DFT results

In2GaP2As (space group #44) by DFT (PBE) (remark: doubtful: it includes the strain energy of another functional's geometry) => formation energy -0.28 eV per atom
LiGaTe2 (lithium gallium ditelluride) (space group #160) by SevenNet-0 (machine-learned potential) => formation energy -0.57 eV per atom
Sn2GeAs4 (space group #11) by DFT (PBE) => formation energy 0.16 eV per atom
cubic cadmium monosulfide (space group #216) by DFT (PBE) => formation energy -0.63 eV per atom [lab value: formation enthalpy = -147.6 kJ/mol (powder, 298 K, oxide melt drop solution calorimetry)]
wurtzite boron monoarsenide by PET-OMAD-S (machine-learned potential) => formation energy -0.01 eV per atom
SrSiP (space group R3) by DFT (PBEsol) => formation energy -0.49 eV per atom
NbSiC2 (space group P3m1) by DFT-LDA (remark: doubtful: it includes the strain energy of another functional's geometry) => formation energy 0.06 eV per atom
Mg2Cd2STe3 (space group #25) by WC (remark: doubtful: it includes the strain energy of another functional's geometry) => formation energy -0.67 eV per atom